Calculated properties

Calculations on Mg2Cd2P2BrCl (C2) (+1% uniaxial strain along [010]) with PBE yield an atomic volume of 29.0 Å^3/atom.

With r²SCAN+rVV10, we obtain for ZrTiCo2Sb2 (P-4m2) an atomic volume of 17.5 Å^3/atom.

With r2SCAN, we obtain for C5 Nb2 Ta2 W1 (R-3m, No. 166) an atomic volume of 11.1 Å^3/atom.

With CHGNet 0.3.0 (machine-learned potential), we obtain for ordered Hf0.5Ti0.5Se2 (I-4m2, No. 119) (5 GPa) an atomic volume of 21.7 Å^3/atom.

Calculations on TaWN2 (P-6m2) with PET-OMAD-S (machine-learned potential) yield an atomic volume of 10.4 Å^3/atom.

Calculations on cubic zirconium oxide (Fm-3m, No. 225) with PBEsol yield an atomic volume of 10.8 Å^3/atom. In experiments on it, the volume is 11.34 Å³/atom (diffraction).

Calculations on Lu1 O7 Si2 Y1 (C2, No. 5) with PBEsol yield an atomic volume of 12.7 Å^3/atom.

With PBEsol, we obtain for C1 N3 Nb2 Ti2 (Pmmm, No. 47) (-1% isotropic strain within the (100) plane) an atomic volume of 10.0 Å^3/atom.

Calculations on GeSnO2 (P4mm) (at 2 GPa) with PBE+D3(BJ) yield an atomic volume of 15.0 Å^3/atom.

Calculations on O8 Si3 Ti1 (C2/m, No. 12) with PBEsol yield an atomic volume of 8.5 Å^3/atom.

With PBEsol, we obtain for ordered Ge0.25Si0.75O2 (C2/m, No. 12) an atomic volume of 8.3 Å^3/atom.

With PBE, we obtain for ordered MnP0.5As0.5 (P-6m2, No. 187) an atomic volume of 14.4 Å^3/atom.

With PET-OMat-S (machine-learned potential), we obtain for Ga3P2As (P3m1) an atomic volume of 21.8 Å^3/atom.

With PET-OMAD-S (machine-learned potential), we obtain for aluminium phosphide (P-6m2, No. 187) an atomic volume of 16.5 Å^3/atom.

With PBEsol, we obtain for 2H-Si0.5Ge0.5 (-1.2% strain applied along the [11-20] axis) an atomic volume of 21.3 Å^3/atom.

With PBEsol, we obtain for ordered In0.5Al1.5O3 (R3, No. 146) (+1.2% isotropic strain within the (0001) plane) an atomic volume of 9.6 Å^3/atom.